Computed values

- In$_{3}$As$_{2}$Sb (#8), Cm ordering, 44% unlike pairs: PBEsol formation energy -0.13 eV per atom
- Sr$_{2}$ZrPbO$_{6}$ (#123): optB88-vdW (remark: doubtful: it includes the strain energy of another functional's geometry) formation energy -2.75 eV per atom
- ordered SnS$_{0.25}$Se$_{0.5}$Te$_{0.25}$ (#6): rev-vdW-DF2 formation energy -0.44 eV per atom
- Cu$_{7}$Zn (#10): PBEsol formation energy -0.03 eV per atom
- HfMoCo2Si2 (Pmc21): SevenNet-0 (machine-learned potential) formation energy -0.75 eV per atom
- V$_{3}$Si (trivanadium silicide) (#194): r²SCAN formation energy -0.33 eV per atom [experimental value: V3Si (Pm-3n): formation enthalpy -186 kJ/mol, or -0.481 eV per atom]
- TlGaBi2 (P4/mmm): SCAN formation energy 0.16 eV per atom
- YAlO$_{3}$ (yttrium orthoaluminate) (#74): r²SCAN formation energy -3.68 eV per atom [experimental value: YAlO3 (perovskite, Pnma): formation enthalpy -1813.4 kJ/mol (298 K)]
- SnSrTi2O6 (Amm2): PBEsol (remark: doubtful: it includes the strain energy of another functional's geometry) formation energy -2.78 eV per atom
- Fe3CoSb8O16 (C222): PBE+U formation energy -1.69 eV per atom
- orthorhombic osmium diboride: PBE (remark: doubtful: it includes the strain energy of another functional's geometry) formation energy -0.21 eV per atom
- Cd$_{7}$S$_{6}$Se (#160): rSCAN (remark: doubtful: it includes the strain energy of another functional's geometry) formation energy -0.78 eV per atom